Computed values

r2SCAN+rVV10 run on orthorhombic palladium diselenide finished: volume = 19.9 Å³ per atom; vs measured: volume = 21.20 Å³/atom (diffraction)
DFT (PBEsol) run on monoclinic GaAlO3 finished: volume = 10.1 Å³ per atom
PET-OMat-S (machine-learned potential) run on HfSi3O8 [C2/m, #12] finished: volume = 9.1 Å³ per atom
DFT (PBE) run on Pd5NiGeSi2 [Amm2] finished: volume = 14.3 Å³ per atom
DFT (PBE) run on NiRhRu [P3m1, #156] finished: volume = 13.1 Å³ per atom
DFT (PBE) run on Cd3PAs [Cmme, #67] finished: volume = 25.8 Å³ per atom
r2SCAN meta-GGA run on GeSb2Se4 [I-4m2, #119], pressure: 1.5 GPa finished: volume = 25.5 Å³ per atom
PET-OMAD-S (machine-learned potential) run on BaGeSi [R3m, #160] finished: volume = 27.5 Å³ per atom
PET-OMat-S (machine-learned potential) run on Ni3Pd3FeMn [P-4m2, #115], biaxial ε∥ = -1%, (001) plane finished: volume = 13.0 Å³ per atom
DFT-LDA run on Li8GeO6 [P63cm], +4.5% uniaxial strain along [1-100] finished: volume = 9.0 Å³ per atom; vs measured: unstrained Li8GeO6 (P63cm): volume = 9.37 Å³/atom (diffraction)
DFT (PBEsol) run on α-tungsten disilicide finished: volume = 13.4 Å³ per atom; vs measured: volume = 13.48 Å³/atom (diffraction)
PBE+U run on Fe6GdSi6 [P6/mmm, #191] finished: volume = 12.8 Å³ per atom